DFT results

At the RPBE level, diboron trioxide-II (compare: structure) shows a RPBE equilibrium volume of 7.85 Å³/atom and an energy of formation E<sub>f</sub> at the RPBE level of -2.164 eV/atom. Experiment gives B2O3 (P3121) a volume of 9.05 Å³/atom (diffraction). Experiment gives B2O3 (phase not stated) a formation enthalpy of -1264 kJ/mol, or -2.62 eV/atom (298 K).
According to RPBE, NbCoB [P-62m] (compare: mixture) has a RPBE equilibrium volume of 11.25 Å³/atom, an energy of formation E<sub>f</sub> at the RPBE level of -0.547 eV/atom and a largest atomic magnetic moment calculated with the RPBE functional of 0.89 Bohr magnetons.
At the RPBE level, fluorite-type yttrium(II) hydride (compare: elements) shows a RPBE equilibrium volume of 12.03 Å³/atom and an energy of formation E<sub>f</sub> at the RPBE level of -0.622 eV/atom. Measurements on it find a volume of 12.02 Å³/atom (diffraction) and a formation enthalpy of -226 kJ/mol.